Computed values

Compound & Symmetry & System & Theory & Result & lab value \\
\hline
ZrTa$_{2}$C$_{3}$ & P$\bar{3}$m1, no. 164 & v$_{C}$[0] (site 3 of 4), calculated in a cell of 36 atoms & r2SCAN meta-GGA & DOS near E$_{F}$ (about ±0.4 eV) 0.286 states/eV per atom & - \\
YTiO$_{3}$ & R3c, no. 161 & - & GGA-PBEsol & DOS near E$_{F}$ (about ±0.4 eV) 0.428 states/eV per atom; maximum local spin moment 0.795 Bohr magnetons & YTiO3 (Pnma): ordered moment 0.753 μB (for Ti, 2 K, neutron powder diffraction) \\
TiNbGe$_{4}$ & C2, no. 5 & Hf$_{Ti}$, substitution level 1/5 & GGA-PBE & DOS near E$_{F}$ (about ±0.4 eV) 0.504 states/eV per atom & - \\
Nb$_{4}$AlC$_{3}$ MAX phase & - & Ga$_{Al}$, doped with 16.7% gallium & LAK & DOS near E$_{F}$ (about ±0.4 eV) 0.301 states/eV per atom & - \\